Calculated properties

PBEsol+SOC predicts that As$_2$CdCuHgO$_8$ (P1) has a maximum spin magnetic moment on a single atom of 0.588 Bohr magnetons and a maximum magnitude of the site-projected orbital moment of 0.086 Bohr magnetons.
WC predicts that Fe$_2$ILiO$_6$ (R3) has a maximum spin magnetic moment on a single atom of 3.647 Bohr magnetons.
LDA+U predicts that BaNi$_2$O$_8$Sr$_5$ (C2) has a maximum spin magnetic moment on a single atom of 1.437 Bohr magnetons.
r²SCAN predicts that FI$_3$Li$_2$V (Immm) has a maximum spin magnetic moment on a single atom of 2.343 Bohr magnetons.
optB88-vdW gives Na$_2$Rh (Fm$\bar{3}$m) a maximum spin magnetic moment on a single atom of 0.727 Bohr magnetons.
HSE06 predicts that Eu$_6$STe$_5$ (C2/m) has a maximum spin magnetic moment on a single atom of 6.959 Bohr magnetons.
PBEsol0 gives nickel tungsten oxide (NiWO$_4$) (P2/c) ((001) plane strained biaxially by +1%) (remark: not the ground state) a maximum spin magnetic moment on a single atom of 1.739 Bohr magnetons. In the lab, unstrained NiWO4 (P2/c) shows an ordered moment of 2.25 μB (single crystal, for Ni, single-crystal neutron diffraction).
vdW-DF-cx+U gives GdGaO3 (C2/m) a maximum spin magnetic moment on a single atom of 6.845 Bohr magnetons.
SOGGA predicts that CsNdS2 (P63/mmc) (at 3 GPa) (remark: doubtful: the run may have ended in a false, metastable or unconverged electronic or spin state) has a maximum spin magnetic moment on a single atom of 2.881 Bohr magnetons.
optPBE-vdW gives Cl$_4$InMoO (C2) a maximum spin magnetic moment on a single atom of 0.774 Bohr magnetons.
r²SCAN gives Ba$_2$LaO$_6$Ru (R$\bar{3}$) (ε = +2% along [0001], all other strain components zero) (remark: not the ground state) a maximum spin magnetic moment on a single atom of 1.831 Bohr magnetons, an E$_{strained}$ − E$_{unstrained}$ of 3.220 meV/atom and a σ$_{uniaxial}$ (tensile > 0) of 3.196 GPa. Measurements on unstrained Ba2LaO6Ru (P-1) find an ordered moment of 1.96 μB (powder, for Ru, neutron diffraction).
MN15-L predicts that K2MnCl4Br2 (I4/mmm) has a maximum spin magnetic moment on a single atom of 3.773 Bohr magnetons.
HSE06 predicts that hexagonal gadolinium sesquioxide (P$\bar{3}$m1) has a maximum spin magnetic moment on a single atom of 6.921 Bohr magnetons.
HSE06 predicts that CoO$_8$S$_2$Sr (C2/m) (fixed BaCoS$_2$O$_8$ cell) has a maximum spin magnetic moment on a single atom of 2.719 Bohr magnetons.
PBEsol+U gives AgInMn$_2$Te$_4$ (I$\bar{4}$2m) ((001) plane strained biaxially by +1.5%) a maximum spin magnetic moment on a single atom of 4.554 Bohr magnetons.
PBEsol+SOC predicts that F$_6$LiRu (P312) ((11$\bar{2}$0) plane strained biaxially by +3%) has a maximum spin magnetic moment on a single atom of 2.044 Bohr magnetons and a maximum magnitude of the site-projected orbital moment of 0.040 Bohr magnetons.
WC gives FeGeK$_2$Te$_4$ (I$\bar{4}$2m) (uniaxial strain ε = +0.5% along [001]) a maximum spin magnetic moment on a single atom of 3.148 Bohr magnetons.
TASK predicts that Fr2MnI2Cl4 (I4/mmm) (+0.5% biaxial strain in the (001) plane) has a maximum spin magnetic moment on a single atom of 3.642 Bohr magnetons.
HSE06 gives AgCuF$_6$ (P312) a maximum spin magnetic moment on a single atom of 1.250 Bohr magnetons.
LDA predicts that CoZn (Pm$\bar{3}$m) (remark: doubtful) has a maximum spin magnetic moment on a single atom of 0.526 Bohr magnetons.
PBEsol gives Ba$_2$Er$_2$O$_5$ (C2/m) (+2.25% (010) biaxial strain, out-of-plane dimension fixed) a maximum spin magnetic moment on a single atom of 2.851 Bohr magnetons, an E$_{strained}$ − E$_{unstrained}$ of 12.01 meV/atom and an average of the two in-plane principal stresses (tension taken as positive) of 4.447 GPa.
PBEsol+SOC predicts that BeMnO$_4$Zn$_2$ (I$\bar{4}$2m) has a maximum spin magnetic moment on a single atom of 4.317 Bohr magnetons and a maximum magnitude of the site-projected orbital moment of 0.001 Bohr magnetons.
LDA+U gives AuCrO$_2$ (P6$_3$/mmc) (remark: not the ground state) a maximum spin magnetic moment on a single atom of 3.000 Bohr magnetons.
r2SCAN+SOC gives manganese monoselenide (MnSe) (I$\bar{4}$m2) a maximum spin magnetic moment on a single atom of 4.370 Bohr magnetons and a maximum magnitude of the site-projected orbital moment of 0.008 Bohr magnetons.